Simulation summary

NaLaTiReO<sub>6</sub> in P2<sub>1</sub>, monoclinic was studied in HSE06, where its calculated bandgap equals 1.7 eV.

phosphorus oxynitride in Pca2<sub>1</sub>, orthorhombic was studied in HSE06, where its calculated bandgap equals 6.1 eV.

AgBiSCl2 in Cmcm was studied in HSE06, where its calculated bandgap equals 2.0 eV.

Within HSE06, Na<sub>2</sub>Ca<sub>3</sub>Sb<sub>4</sub> in P2<sub>1</sub>/c, monoclinic is found to have a calculated bandgap of 1.0 eV.

ordered GeSe<sub>0.5</sub>S<sub>0.5</sub> in P2<sub>1</sub>/m, monoclinic was studied in DD-RSH-CAM with spin-orbit coupling, where its calculated bandgap equals 1.5 eV. In the lab, GeSe0.5S0.5 (alloy, Pnma) shows a band gap of 1.38 eV (polarised absorption and photoreflectance).

Within r²SCAN, scandium phosphide in F-43m, cubic is found to have a calculated bandgap of 1.9 eV. When ScP (Fm-3m) is measured, the band gap is 1.1 eV (p to d gap).

RbTlBi<sub>2</sub>O<sub>4</sub> in P1, triclinic was studied in HSE06, where its calculated bandgap equals 2.8 eV.

LaNi3Sn2 in P6/mmm was studied in r²SCAN, where its calculated bandgap equals 0.0 eV.

BaAg<sub>2</sub>SnS<sub>4</sub> in I222, orthorhombic was studied in HSEsol, where its calculated bandgap equals 1.2 eV. Experimentally, it has a band gap of 1.77 eV (powder, UV-Vis-NIR diffuse reflectance).

Li3B in Fm-3m was studied in GGA-PBE, where its calculated bandgap equals 0.0 eV.

K<sub>2</sub>CuNiCl<sub>6</sub> in P2<sub>1</sub>/c, monoclinic was studied in HSE06, where its calculated bandgap equals 2.3 eV.

Within optB86b-vdW, LaBiOS2 in P4/nmm is found to have a calculated bandgap of 0.8 eV. As measured, LaBiOS2 (P4/nmm) has a band gap of 1.1 eV (layered BiS2-type, ceramic, 300 K, ultraviolet photoemission).

Within HSE06, Au3NbTe4 in P-3m1 is found to have a calculated bandgap of 0.0 eV.

Within HSE06 with spin-orbit coupling, CaLu<sub>2</sub>Ag<sub>2</sub>S<sub>5</sub> in Cm, monoclinic is found to have a calculated bandgap of 2.7 eV.

Eu<sub>2</sub>Si in Pnma, orthorhombic was studied in GGA-PBE, where its calculated bandgap equals 0.0 eV.

Within HSE06, tellurium trioxide in R-3c, rhombohedral is found to have a calculated bandgap of 2.9 eV. In the lab, it shows a band gap of 3.25 eV (VF3-type rhombohedral (phase I, beta-TeO3), powder).

Within r²SCAN+rVV10, NaYSe<sub>2</sub> in R-3m, rhombohedral is found to have a calculated bandgap of 2.2 eV.

Within r²SCAN+rVV10, PtBr2 in Pnnm is found to have a calculated bandgap of 0.9 eV.

Within r²SCAN, TaSiSb in P4/nmm, tetragonal is found to have a calculated bandgap of 0.0 eV.

Within HSE06, PbHgO2 in R-3m is found to have a calculated bandgap of 2.0 eV.

K4CoO2I in Immm was studied in r²SCAN, where its calculated bandgap equals 0.0 eV.

Within GGA-PBE, dilithium molybdate in I-42m, tetragonal is found to have a calculated bandgap of 4.4 eV.

Ra<sub>2</sub>MnO<sub>4</sub> in Fmm2, orthorhombic was studied in r²SCAN+rVV10, where its calculated bandgap equals 1.0 eV.

HfNiH in Cmcm, orthorhombic was studied in r²SCAN, where its calculated bandgap equals 0.0 eV.

K<sub>3</sub>SbSe<sub>3</sub> in R3c, rhombohedral was studied in r²SCAN, where its calculated bandgap equals 2.6 eV.

Within r²SCAN, Y<sub>6</sub>CoTe<sub>2</sub> in Amm2, orthorhombic (spin polarization neglected) is found to have a calculated bandgap of 0.0 eV.

Within HSE06, LiBeBO<sub>3</sub> in P-6, hexagonal is found to have a calculated bandgap of 6.1 eV.

Within HSE06, half-Heusler ScNiSb in F-43m is found to have a calculated bandgap of 0.4 eV. When it is measured, the band gap is 0.38 eV (Arrhenius fit of resistivity).

Y3CHSe2 in P63/mmc was studied in r²SCAN, where its calculated bandgap equals 1.1 eV.

BaIr<sub>2</sub>Ge<sub>5</sub> in P4mm, tetragonal was studied in r²SCAN, where its calculated bandgap equals 0.0 eV.

Within r²SCAN, La<sub>3</sub>Yb<sub>3</sub>Sb<sub>4</sub> in P4/nmm, tetragonal is found to have a calculated bandgap of 0.0 eV.

RbLaS2 in R-3m was studied in HSE06, where its calculated bandgap equals 3.5 eV. As measured, RbLaS2 (R-3m) has an optical gap of 3.84 eV (at room temperature, from photoluminescence excitation spectra, on an Eu-doped single crystal).